Simulation summary

formula; space group; system; method; remark; result; experiment
(110)-oriented TiTaC2 surface; P4/mmm; 11.0 Å thin film; r2SCAN meta-GGA; -; vacuum work function 3.62 eV; -
NbTa2C3; I4/mmm; B substitutional on C (B_C) (next to 4 Nb and 2 Ta), 1 out of 15; PET-OMat-S (machine-learned potential); -; substitution energy -0.10 eV; -
TaSi4C5; R3m; B substitutional on C (B_C) (site 5 of 5), doped with 20% boron; AM05; -; N(E) within ~0.4 eV of EF 0.283 states/eV per atom; -
NiAgSrAs2; I-4m2; P substitutional on As (P_As), +2% equibiaxial strain parallel to (001), P doping level 25%; GGA-PBEsol; -; N(E) within ~0.4 eV of EF 0.360 states/eV per atom; -
Mg4AsBr4Cl; P-6; -; PET-OMAD-S+D3(BJ) (machine-learned potential); -; "shear modulus (VRH average) 9.24 GPa; E_VRH 25.44 GPa; ω_max(Γ) of the simulation cell 322.8 cm⁻¹; alloy formation enthalpy from the P-62m parent compounds Mg4AsCl5 and Mg4AsBr5 -5.476 meV/atom; Poisson's ratio from the Hill-averaged bulk and shear moduli 0.376"; -
VRuSi; F-43m; (110) surface, 8.0 Å film; PET-OMat-S (machine-learned potential); -; surface energy 1.77 J/m2; -
NbTaHfC3; I4mm; neutral Hf-on-Nb antisite (Hf_Nb), 30 atoms per supercell, pure elements as reference; GGA-PBE; -; defect formation energy -0.92 eV; -
(110)-oriented Al2NiPt surface; Pmmm; 8.5 Å thin film; LDA (VWN); doubtful; N(E) within ~0.2 eV of EF 0.500 states/eV per atom; -
Ta3NbO8; P4/mmm; -; r2SCAN meta-GGA; doubtful; N(E) within ~0.4 eV of EF 0.828 states/eV per atom; -
CGe4Si7; Cm; neutral vacancy on the Si sublattice (V_Si) (site 3 of 7), 36-site supercell; DFT-LDA; -; N(E) within ~0.4 eV of EF 0.161 states/eV per atom; -
Cd3ZnS4; P-43m; -; GGA-PBEsol; -; "density ρ 4.760 g/cm^3; avg. NN distance rNN 2.405 angstrom; lattice parameter a 5.700 angstrom; mean interatomic distance between cadmium and its 4 nearest neighbouring atoms 2.514 angstrom; mean interatomic distance between zinc and its 4 nearest neighbouring atoms 2.340 angstrom"; -
(010)-oriented Ta2O5 surface; Cmmm; 19.7 Å thin film; AM05; -; computed lowest direct bandgap 1.893 eV; bulk Ta2O5 (Amm2): band gap = 4.0 eV (powder, diffuse reflectance)
(010)-oriented MoW3Si8 surface; Immm; 11.7 Å thin film; GGA-PBEsol; -; N(E) within ~0.2 eV of EF 0.483 states/eV per atom; -
NiKPS4; P42/mnm; neutral vacancy on the P sublattice (V_P), 28 atoms per supercell, pure elements as reference; PET-OMat-S (machine-learned potential); -; defect formation energy 3.29 eV; -
(100)-oriented MoW surface; Cmmm; 6.3 Å thin film; GGA-PBEsol; -; "avg. NN distance rNN 2.591 angstrom; height difference between the highest and lowest nuclei in the film 4.402 angstrom; minimum interatomic distance 2.588 angstrom"; -
WMoSi4; C2/m; (100) surface, 7.8 Å film; GGA-PBEsol; -; vacuum work function 4.51 eV; -
Sn3Ge2Si; P3m1; -; SevenNet-l3i5 (machine-learned potential); -; softest optical mode frequency at q = 0 (negative if unstable) 32.85 cm⁻¹; -
Ti4C3N; R-3m; neutral vacancy on the Ti sublattice (V_Ti) (next to 3 C and 3 N), 32-site supercell; revPBE; -; N(E) within ~0.4 eV of EF 0.217 states/eV per atom; -
TiH2; -; slab cut parallel to the (110) plane, ~8 Å thick; GGA-PBE; -; computed band-gap energy 0.00 eV; -
RbYCdN2; P222; -; MACE-MPA-0 (machine-learned potential); -; average volume per atom 25.1 Å³/atom; -
Nb2Ti3N5; Immm; -; GGA-PBE; doubtful: it includes the strain energy of another functional's geometry; formation energy per atom -1.37 eV per atom; -
(001)-oriented B20 CoGe surface; -; 4.6 Å thin film; GGA-PBE; -; "avg. NN distance rNN 2.350 angstrom; height difference between the highest and lowest nuclei in the film 3.052 angstrom; minimum interatomic distance 2.321 angstrom"; -
1T-CrTe2; -; isolated sheet, 1 monolayer; rev-vdW-DF2; -; formation energy per atom -0.03 eV per atom; -
(110)-oriented NiCoSi surface; F-43m; 5.7 Å thin film; GGA-PBEsol; doubtful: it includes the strain energy of another functional's geometry; surface energy 2.18 J/m2; -